LiAg₇O₄ (lithium silver oxide) [C2/m, no. 12], under biaxial strain of +3% in the (100) plane, other dimensions fixed
functional: PBE0@PBE
calculated smallest direct gap: 1.967 eV

WMoSe4 [P-6m2], +1.6% biaxial strain in the (0001) plane
functional: PBE0@PBE
calculated smallest direct gap: 2.466 eV
experiment: unstrained WMoSe4 (alloy, P63/mmc): smallest direct gap 1.56 eV (optical absorption at room temperature)

BaCdAsF [P4/nmm, no. 129]
functional: WC
calculated smallest direct gap: 0.899 eV

Se [P3121]
functional: HSE06@PBE
calculated smallest direct gap: 1.091 eV
experiment: smallest direct gap 1.95 eV (at an unstated temperature)

Zn6S2Se3Te [P3m1], +1.5% shear strain between [0001] and [1-100]
functional: HSE06@PBE
calculated smallest direct gap: 1.166 eV

CuI [P4/nmm], -1% uniaxial strain along [110]
functional: DFT (LDA)
calculated smallest direct gap: 1.732 eV
experiment: unstrained CuI (F-43m): band gap 2.95 eV (298 K)

NaYZr2O6 [Amm2], at 3 GPa
functional: DFT-PBE
calculated smallest direct gap: 3.863 eV

CdZn₃S₄ (cadmium zinc sulfide) [P3m1, no. 156], biaxially strained by +2% in the (0001) plane
functional: DFT-PBEsol
calculated smallest direct gap: 1.520 eV
experiment: Cd0.25Zn0.75S (alloy, P63mc): band gap 3.2 eV (film, optical absorption)

alpha-GeTe [R3m]
functional: rev-vdW-DF2
calculated smallest direct gap: 0.765 eV

Ta₂O₅ (tantalum oxide) [Cmmm, no. 65]
functional: HSE06@PBE
calculated smallest direct gap: 4.557 eV
experiment: Ta2O5 (Amm2): band gap 4.0 eV (powder, diffuse reflectance)

La₂LuScO₆ (lanthanum lutetium scandium oxide) [Pm, no. 6]
functional: DFT (r2SCAN)
calculated smallest direct gap: 3.992 eV

Pb₃ZrTi₂O₉ (lead zirconium titanium oxide) [Pmm2, no. 25]
functional: HSEsol
calculated smallest direct gap: 3.546 eV

β-MoSi₂, +0.8% strain applied along the [11̄00] axis
functional: DFT-PBEsol
remark: doubtful: the gap is so narrow that the bands may be crossed or inverted
calculated smallest direct gap: 0.484 eV

CuHgSBr [Pmma], +2% biaxial strain in the (100) plane
functional: DFT (LDA)
calculated smallest direct gap: 0.830 eV

Sn₂GeSi₃N₈ [Pm, no. 6], +2.4% strain applied along the [001] axis
functional: HSE06@PBE
calculated smallest direct gap: 3.215 eV

GaN (gallium nitride) [P6₃/mmc, no. 194]
functional: WC
calculated smallest direct gap: 1.613 eV
experiment: GaN (P63mc): band gap 3.42 eV (direct)

MgZnO₂ (magnesium zinc oxide) [P3m1, no. 156]
functional: DFT-PBE
calculated smallest direct gap: 1.732 eV
experiment: MgZnO2 (alloy, P63mc): band gap 4.5 eV (film)

Li₂Sr₆SbAsO₁₂ [R3̄, no. 148], biaxially strained by +0.8% in the (112̄0) plane
functional: r2SCAN+SOC
calculated smallest direct gap: 4.032 eV

In₂AlBN₄ [Cm, no. 8]
functional: DFT-PBE
calculated smallest direct gap: 0.629 eV

InF3 [Pm-3m]
functional: LDA (VWN)
calculated smallest direct gap: 3.781 eV
experiment: InF3 (R-3c): band gap 8.2 eV

In₃GaTe₄ (indium gallium telluride), 2D form, biaxial strain ε∥ = +1.5%
functional: DFT-PBE
calculated smallest direct gap: 1.123 eV

GaAlAsSb [R3m, no. 160]
functional: PBE+D3(BJ)
calculated smallest direct gap: 0.403 eV

Ca₂ZrHfO₆ (calcium zirconium hafnium oxide) [Fm3̄m, no. 225], in the unit cell of Sr₂ZrHfO₆
functional: DFT (r2SCAN)
calculated smallest direct gap: 4.002 eV

SnSi11 [Pmm2], on the lattice of GeSi11
functional: RPBE
calculated smallest direct gap: 0.247 eV

MgCdZnO₃ (magnesium cadmium zinc oxide) [P3m1, no. 156], biaxially strained by +2% in the (112̄0) plane
functional: HSE06@PBE
calculated smallest direct gap: 2.493 eV

GeSiO₄ [P6₃, no. 173], under 6 GPa pressure
functional: PBE0@PBE
calculated smallest direct gap: 7.226 eV

K₃RbSeO₄ [R3m, no. 160]
functional: HSE06+D3(BJ)
calculated smallest direct gap: 2.825 eV

SnZrGe₂Si₂N₈ [Pm, no. 6]
functional: r2SCANh
calculated smallest direct gap: 2.993 eV

W₄S₃Se₅ [P3m1, no. 156]
functional: DFT (r2SCAN)
calculated smallest direct gap: 1.397 eV

AuBS₂ [I4̄2d, no. 122]
functional: HSE06@PBE
calculated smallest direct gap: 2.557 eV

kalsilite (KAlSiO4) [P63]
functional: DFT-PBEsol
calculated smallest direct gap: 4.614 eV

MgZn₅O₆ (magnesium zinc oxide) [P3m1, no. 156]
functional: DFT-PBE
calculated smallest direct gap: 0.966 eV